Simulation summary

HSE predicts that BaNi2O2 (I41/amd, #141) has a band gap by HSE06 of 1.95 eV.
r²SCAN predicts that Si2ON2 (I4/m, #87) (non-spin-polarized) has an energy of formation of -1.78 eV per atom. In the lab, Si2ON2 (Cmc21) shows a formation enthalpy of -888 kJ/mol, or -1.84 eV/atom (powder, 298.15 K, Knudsen-cell mass spectrometry).
GGA-PBE predicts that HfSiS (P4/nmm, #129) has a density of 7.88 g/cm³, an energy above competing phases of -70 meV/atom, a cohesive energy of 5.82 eV/atom and a states at Fermi level of 0.14 per eV per atom.
r²SCAN gives MoOsIr (P21/m, #11) a net moment of 0.00 μB per atom.
HSEsol predicts that LaCuMgS3 (Cmcm, #63) has a volume of 18.7 Å³ per atom.
r2SCAN+rVV10 gives LaBiO2Te (Cmcm, #63) a density of 8.02 g/cm³, an energy above competing phases of 18 meV/atom and a cohesive energy of 5.17 eV/atom.
r²SCAN gives MgZn2P2 (P-3m1, #164) an energy of formation of -0.49 eV per atom.
r²SCAN predicts that KPbO2F (P4/mbm) has an energy of formation of -1.64 eV per atom.
r²SCAN predicts that Ti5SnC3S (R3m, #160) has a volume of 13.0 Å³ per atom.
GGA-PBE gives NaSb(BF4)F3 (Pmn21, #31) a calculated band gap of 5.66 eV.
HSE predicts that NaLuF4 (P4/mmm) has a calculated least direct gap of 9.07 eV.
r²SCAN predicts that LaMg2H7 (P41212) has an energy of formation of -0.42 eV per atom.